Ba2ScTaO6 (Pmm2); DFT-PBE; volume per atom: 14.4 Å³/atom
InGa2AlS6 (R3); HSE06@PBE; calculated minimum direct energy gap: 2.325 eV
alpha-copper indium selenide, +2% strain applied along the [001] axis; PET-OMAD-S (machine-learned potential); volume per atom: 24.2 Å³/atom; vs experiment: unstrained CuInSe2 (I-42d): volume = 24.24 Å³/atom (diffraction)
KFeCl4 (potassium tetrachloridoferrate(III)) (P21/c), ferromagnetically ordered; DFT-r2SCAN; volume per atom: 29.1 Å³/atom; vs experiment: KFeCl4 (P21): volume = 29.37 Å³/atom (293 K, diffraction)
K2TaVO6 (Amm2); MACE-MPA-0 (machine-learned potential) (remark: without LO-TO splitting); ω_max(Γ): 795 cm⁻¹
Cs2AgMnF6 (Fm-3m); DFT-PBEsol; formation energy: -2.34 eV per atom
Lu2Zr3Al3 (Amm2); LAK (remark: doubtful: it includes the strain energy of another functional's geometry); formation energy: -0.08 eV per atom
SnGeO4 (P2/c), (001)-plane biaxial strain: +1%; WC (remark: doubtful); orientationally averaged effective hole mass (harmonic average): 3.711 m0
AlBP2 (P-6m2); DFT-r2SCAN; calculated Eg: 0.92 eV
SnSi3O8 (C2); SevenNet-0 (machine-learned potential); volume per atom: 16.5 Å³/atom
Cu2InGaO4 (P-3m1); AM05; elastic stiffness coefficient c33: 405.7 GPa; elastic stiffness coefficient c44: 23.22 GPa; Voigt-Reuss-Hill Poisson ratio ν_VRH: 0.360; aggregate compressional wave velocity VP: 5.626 km s⁻¹; vt (polycrystal): 2.630 km s⁻¹; θD^el: 381.4 K
Sc2CrSiN4 (P-6m2); PW91; total magnetic moment per atom: 0.39 μB per atom
WC-type tantalum(IV) carbide; DFT (LDA); formation energy: -0.26 eV per atom; vs experiment: TaC (rock-salt, Fm-3m): formation enthalpy = -144.8 kJ/mol, or -0.7504 eV/atom (298 K)
NbFe6Si6 (P6/mmm); SevenNet-0 (machine-learned potential); isotropic shear modulus μ (Hill approximation): 55.89 GPa; Hill Young's modulus EH: 153.3 GPa; elastic stiffness coefficient c11: 287.8 GPa; elastic stiffness coefficient c12: 168.6 GPa; elastic stiffness coefficient c13: 128.2 GPa; elastic stiffness coefficient c33: 366.2 GPa
Bi2WO6 (bismuth tungsten oxide) (Cmce); HSE06@PBE; calculated Eg: 1.84 eV
Pb3Ge2Sn (P3m1); MACE-MPA-0 (machine-learned potential) (remark: doubtful: it relaxed to a cell whose proportions differ from the given one's by over 8%); lowest zone-centre optic mode frequency (negative when imaginary): 11.76 cm⁻¹
CdCuO2 (P3m1); DFT (LDA) (remark: doubtful: it includes the strain energy of another functional's geometry); formation energy: -0.90 eV per atom
TiVMn2B2 (Fmm2), +4.5% shear, axes [010] and [100]; DFT-PBEsol; total magnetic moment per atom: 0.10 μB per atom
rock salt indium(II) telluride; DFT-PBEsol; volume per atom: 28.9 Å³/atom; vs experiment: volume = 29.22 Å³/atom (diffraction)
Al3B3N4P2 (P3m1); PBE+D3(BJ); electronic DOS in a window of about ±0.4 eV centered on the Fermi energy: 0.141 states/eV per atom
ZnCd5Te6 (P31m), (0001)-plane biaxial strain: +1%; WC; elastic strain energy: 1.584 meV/atom; average in-plane stress (σxx + σyy)/2 (tensile > 0): 0.758 GPa
SiP2O7 (silicon diphosphate) (P21/c); revPBE (remark: doubtful: it includes the strain energy of another functional's geometry); total-energy difference E − E_P63/m: 104.2 meV/atom
Cs2PbSnCl6 (P4/mmm), +5.4% shear, axes [110] and [001]; DFT-PBEsol; me*: 0.21 m0
SrAuBi (P63/mmc); PET-OMAD-S (machine-learned potential); formation energy: -0.73 eV per atom
Cu2AlGaO4 (P-3m1), (0001)-plane biaxial strain: -1%; TPSS; elastic strain energy: 2.604 meV/atom; average in-plane stress (σxx + σyy)/2 (tensile > 0): -3.241 GPa
Sr2InVO6 (Fm-3m); DFT-PBEsol (remark: doubtful); orientationally averaged effective hole mass (harmonic average): 1.169 m0
CoNi2Si6 (Immm), +3% strain applied along the [100] axis; DFT-PBEsol; cell length a: 3.892 Å; unit-cell edge length b: 5.263 Å; unit-cell parameter c: 11.33 Å; mass density: 4.934 g cm⁻³; mean nearest-neighbour distance: 2.305 Å; shortest center-to-vertex distance in the Co coordination polyhedron: 2.292 Å
CuSnO2 (I4mm); CHGNet 0.3.0 (machine-learned potential) (remark: doubtful: it relaxed to a cell whose proportions differ from the given one's by over 8%); volume per atom: 17.7 Å³/atom
RuCoAl2 (P4/mmm), at 6 GPa; DFT-PBEsol; volume per atom: 12.0 Å³/atom
SnPbGe2 (P-4m2), (110)-plane biaxial strain: -1%; MACE-MPA-0 (machine-learned potential); volume per atom: 30.1 Å³/atom
MoSe2, sheet, -3% biaxial strain in its plane; DFT-HSE06; calculated Eg: 2.00 eV
TiCrAlC (P63mc); PET-OMat-S (machine-learned potential) (remark: without LO-TO splitting); ω_max(Γ): 676 cm⁻¹